DFT results

Within PBEsol, Ba2CaNb3O9 (barium calcium niobium oxide) (P-3m1, trigonal) is found to have an average volume per atom of 13.2 Å3/atom. GeSi5 (R32, rhombohedral) was studied in GFN1-xTB (tight binding), where its average volume per atom equals 22.4 Å3/atom. C6H6IP (P2_1/m, monoclinic) was studied in HSE06+D3, where its average volume per atom equals 14.1 Å3/atom. the Sc-Zn-Al compound Sc6ZnAl5 (Cmmm, orthorhombic) was studied in r2SCAN, where its average volume per atom equals 19.1 Å3/atom. 1T-palladium diselenide was studied in AM05, where its average volume per atom equals 19.8 Å3/atom. In the lab, PdSe2 (Pbca) shows a volume of 21.20 Å³/atom (diffraction). Within mBEEF, the Y-Pb compound YPb3 (Pm-3m, cubic) is found to have an average volume per atom of 28.3 Å3/atom. Measurements on it find a volume of 27.89 Å³/atom (diffraction). Within rVV10, C9H3Cl2NO2S (C2/c, monoclinic) is found to have an average volume per atom of 12.7 Å3/atom. When it is measured, the volume is 13.11 Å³/atom (120 K, diffraction). Within WC, Ag2MgSiO4 (I-4, tetragonal) (at 8 gigapascals) is found to have an average volume per atom of 12.1 Å3/atom. La2FeHgO6 (R3) (R3 order with 43% unlike pairs) was studied in PET-OMat-S (machine-learned potential), where its average volume per atom equals 14.3 Å3/atom. Ba2SnAs2 (barium tin arsenide) (Immm, orthorhombic) was studied in PBEsol, where its average volume per atom equals 29.7 Å3/atom. Within r²SCAN-L, InGaAlAs3 (indium gallium aluminum arsenide) (I4mm, tetragonal) is found to have an average volume per atom of 21.8 Å3/atom. Li4Au3Sb (lithium gold antimonide) (I4/mmm, tetragonal) was studied in LDA, where its average volume per atom equals 15.1 Å3/atom. C4S6 (P2_1/c, monoclinic) was studied in r²SCAN+D4, where its average volume per atom equals 18.9 Å3/atom. Ga6P2AsSb3 (P3m1, trigonal) (under biaxial strain of +2% in the (0001) plane) was studied in PET-MAD-S 1.6 (machine-learned potential), where its average volume per atom equals 25.7 Å3/atom. Within HSE06, HfNb3Pt8 (Immm) is found to have an average volume per atom of 16.3 Å3/atom. Within MACE-MPA-0 (machine-learned potential), the Ta-Nb-Rh compound Ta3Nb2Rh (P4/mmm, tetragonal) (under biaxial strain of +0.75% in the (001) plane) is found to have an average volume per atom of 17.7 Å3/atom. Within EAM (force field), the Ni-Fe-Co-Pd compound Ni2Fe2Co2Pd (Pm, monoclinic) (Pm chemical order, 42% hetero-pairs) is found to have an average volume per atom of 11.8 Å3/atom. LiNbO3-type ZnTiO3 (R3c) was studied in CAM-B3LYP, where its average volume per atom equals 10.3 Å3/atom. Within PBEsol, Pb2ZrTiO6 (P4/mmm) is found to have an average volume per atom of 13.2 Å3/atom. copper indium ditelluride (I-42d, tetragonal) was studied in HSE06, where its average volume per atom equals 30.6 Å3/atom. Measurements on it find a volume of 29.33 Å³/atom (diffraction). Within r2SCAN, Cd6ZnS3Te4 (R3m, rhombohedral) is found to have an average volume per atom of 29.9 Å3/atom. ordered MnSn0.5Ge0.5 (I4mm, tetragonal) (under biaxial strain of +3% in the (001) plane) was studied in r²SCAN+SOC, where its average volume per atom equals 15.4 Å3/atom. Within EAM (force field), the Ta-Co-Cu compound TaCo6Cu (P4/mmm, tetragonal) (under uniaxial strain of +1% in the [001] direction) is found to have an average volume per atom of 11.9 Å3/atom. LiCu2AgZrSe4 (P-42m) was studied in PET-MAD-S 1.6 (machine-learned potential), where its average volume per atom equals 23.3 Å3/atom. U2RuC2 (uranium ruthenium carbide) (I4/mmm, tetragonal) was studied in r2SCAN (remark: doubtful), where its average volume per atom equals 14.9 Å3/atom. Within MACE-MPA-0 (machine-learned potential), the Fe-Ru-Pt-Ni compound FeRuPt4Ni4 (P4mm, tetragonal) (under biaxial strain of -0.75% in the (110) plane) is found to have an average volume per atom of 13.3 Å3/atom. Within r2SCAN, lithium thioantimonate(III) (R-3, rhombohedral) (under biaxial strain of -1% in the (0001) plane) is found to have an average volume per atom of 20.6 Å3/atom. Sc4SbTe3 (Fmmm, orthorhombic) was studied in MACE-MPA-0 (machine-learned potential), where its average volume per atom equals 25.7 Å3/atom. Within PET-OMat-S (machine-learned potential), ordered In0.5Al0.5P0.5As0.5 (Pmm2, orthorhombic) (under uniaxial strain of -1.5% in the [001] direction) is found to have an average volume per atom of 24.7 Å3/atom. chalcopyrite CuBSe2 (I-42d, tetragonal) (under biaxial strain of +0.5% in the (100) plane) was studied in PBEsol, where its average volume per atom equals 16.7 Å3/atom. NbSn2S2Se4 (P3m1) (-1.2% biaxial strain in the (0001) plane) was studied in rev-vdW-DF2, where its average volume per atom equals 22.6 Å3/atom. Within SevenNet-0 (machine-learned potential), NaBa2PtO6 (sodium barium platinum oxide) (P4/mmm, tetragonal) is found to have an average volume per atom of 14.8 Å3/atom.